Computed values

| Compound | Space group | observed | Method | Atomic volume [Å³/atom] |
|---|---|---|---|---|
| Ga₃AlP₂As₂ | Pm, No. 6 | - | PET-OMat-S (machine-learned potential) | 22 |
| 3R-NbSe₂ | - | volume 21.62 Å³/atom (diffraction) | PBE+D3(BJ) | 21 |
| Mg₃CdZn₄O₈ | P3m1, No. 156 | - | MACE-MPA-0 (machine-learned potential) | 13 |
| NiAu | R-3m | - | MACE-MPA-0 (machine-learned potential) | 15 |
| Sc2InAlO6 | R3 | - | DFT-PBE | 11 |
| rock salt TaC | Fm3̄m, No. 225 | volume 11.04 Å³/atom (diffraction) | DFT (LDA) | 11 |
| zinc blende SiGe | F4̄3m, No. 216 | - | DFT-PBE | 22 |
| InBNP | P3m1, No. 156 | - | DFT-PBE | 14 |
| V₂WO₈ | P2, No. 3 | - | LAK | 13 |
| SnSiO₄ | Cmmm, No. 65 | - | PET-MAD-S 1.6 (machine-learned potential) | 10 |
| Ga₄P₃As | Cm, No. 8 | - | DFT-r2SCAN | 21 |
| Lu₂TaNbO₈ | Immm, No. 71 | - | DFT-r2SCAN | 13 |